We ran rev-vdW-DF2 on nitrogen-site sulfur (site 4 of 4) in BN2Sb (No. 156) (1 in every 16 substituted) (remark: doubtful) and found that its density of states within about 0.4 eV of the Fermi level is 0.133 states/eV per atom.

When As substituting for Te (site 3 of 3) in a sheet of Al2TeSe (16.7% As) is calculated with HSE03, the ionization energy is 5.7 eV.

We ran LDA on a neutral vacancy on the potassium sublattice in hieratite (F6K2Si) (36-atom host supercell, chemical potentials taken from the elemental phases) (remark: doubtful: it includes the strain energy of another functional's geometry) and found that its formation energy is 7.5 eV.

We ran PBEsol on an ordered Cd0.5Zn0.5O(11-20) slab (No. 156) (thickness t = 6.8 Å) and found that its electron affinity is 4.9 eV.

We ran PBE on Pb2CGe (R3m) and found that its lattice constant a is 4.122 Å, its lattice constant c is 21.27 Å, its density is 7.942 g/cm³, its mean distance to the nearest neighbour is 2.448 Å and its shortest distance between two atoms is 2.307 Å.

We ran r²SCAN+rVV10 on C6Si5Ta (No. 156) and found that its density of states within about 0.4 eV of the Fermi level is 0.156 states/eV per atom.

We ran PBEsol on Si substituting for Ga in Al3Ga2N5 (R-3m) (25% Si) (remark: doubtful) and found that its net spin moment of the cell is 0.407 μB and its largest spin moment on one atom is 0.103 μB.

We ran PBEsol on ordered Si0.375Ge0.625 (No. 8) and found that its energy of mixing from Si and Ge in the C2/m structure is 12.51 meV/atom.

When B4N3P (No. 215) is calculated with PBEsol, the hole mass (harmonic mean over directions) is 0.412 m_e, the shear modulus (Hill average) is 267.4 GPa, the Young's modulus (Hill average) is 613.5 GPa, the highest zone-centre vibration of the computed cell is 1160 cm⁻¹ and the energy of mixing from BN and BP in the F-43m structure is 485.9 meV/atom.

When ordered KBr0.5Cl0.5 (No. 123) is calculated with r²SCAN+D4, the energy of mixing from KCl and KBr in the Pm-3m structure is 10.33 meV/atom.

We ran MACE-MPA-0 (machine-learned potential) on a neutral indium self-interstitial in InO7ScSi2 (No. 5) (33-atom host supercell, chemical potentials taken from the elemental phases) and found that its formation energy is 3.8 eV.

When HfS8Ti2Zr (No. 1) is calculated with PBEsol, the hole mass (harmonic mean over directions) is 0.388 m_e.

We ran PBE on a zincblende AlP(110) slab (thickness t = 7.8 Å) and found that its calculated band gap is 1.5 eV. Experiment gives bulk AlP (F-43m) a band gap of 2.52 eV.

We ran PBE on a Ge2HfPt(100) slab (No. 31) (thickness t = 3.8 Å) and found that its ionization energy is 4.1 eV.

We ran HSE06@PBE on a (110) film of MgO (about 12 Å thick) and found that its electron affinity is 2.3 eV.

When HfO2 (No. 137) is calculated with MACE-MPA-0 (machine-learned potential), the volume is 11 Å³ per atom. Experiment gives HfO2 (P21/c) a volume of 11.53 Å³/atom (diffraction).